First-principles data

| Crystal | Space group | System | Theory | Result | experiment |
|---|---|---|---|---|---|
| Tl2O | R-3m | - | MACE-MPA-0+D3(BJ) (machine-learned potential) | volume 24.5 Å³/atom | volume = 22.51 Å³/atom (diffraction) |
| C9H5N | P-1 | P = 2 GPa | G0W0+BSE | binding energy of the lowest direct exciton 1.404 eV; energy of the lowest bright exciton 3.903 eV; refractive index at 589 nm with excitons 2.034 | - |
| VAu | Pm-3m | - | TM | magnetic moment 1.17 μB/atom | - |
| SrMnO3 | R-3c | AFM stacking of FM (0001) layers | PBEsol | calculated smallest direct gap 0.479 eV | SrMnO3 (4H hexagonal perovskite, P63/mmc): band gap = 2.5 eV (film, UV-Vis transmission) |
| Sr4Al5Si | Amm2 | - | r2SCAN | density 2.901 g/cm³; mean distance to the nearest neighbour 2.907 Å; lattice constant a 4.411 Å | - |
| C11H15AgCl2N2O2 | P1 | - | HSE06+D3(BJ) | calculated band gap 1.67 eV | - |
| Rh4Sb4SeS3 | R3 | - | HSE06 | calculated smallest direct gap 1.766 eV; hole mass (harmonic mean over directions) 0.341 m_e | - |
| TaTiN | P4/nmm | - | PBEsol | formation energy -0.92 eV/atom | - |